formula  symmetry  system  lab value  functional  remark  result
orthorhombic PdRb₂TeSe  Imm2, no. 44  -  -  PBEsol  -  lowest optical phonon at the zone centre (negative if imaginary) 48.63 cm⁻¹; mean electronic relative permittivity 7.044; long-wavelength refractive index (mean over directions) 2.654
trigonal Hg₂Cd₃MgS₆  P3m1, no. 156  +1.6% uniaxial strain along [11-20]  -  B3LYP  -  theoretical band gap 1.46 eV
rhombohedral Ti₂Ge₅C₇  R3m, no. 160  -2.4% biaxial strain in the (0001) plane  -  optPBE-vdW  -  theoretical smallest direct gap 1.337 eV
cubic RhNb₃  Fm3̄m, no. 225  -  -  PBEsol  without LO-TO splitting  highest zone-center phonon frequency 229 cm-1
γ-PbCsI₃  Pnma, no. 62  +0.5% biaxial strain in the (001) plane  unstrained PbCsI3 (Pnma): volume = 44.39 Å³/atom (293 K, diffraction)  HSE06  -  volume 47.8 Å³/atom
CsLiZnSe2  I-4m2  -  -  HSE06  -  theoretical smallest direct gap 2.994 eV
tetragonal AlLiNa₂I₄  I4/mmm, no. 139  -  -  r2SCAN  without LO-TO splitting  highest zone-center phonon frequency 199 cm-1
orthorhombic Ni₂ScLa  Amm2, no. 38  -  -  PBEsol+DMFT  -  largest lasting moment of a d shell in the paramagnet 0.042 μB; largest instantaneous moment of a d shell 1.000 μB; mass enhancement of the quasiparticles 1.107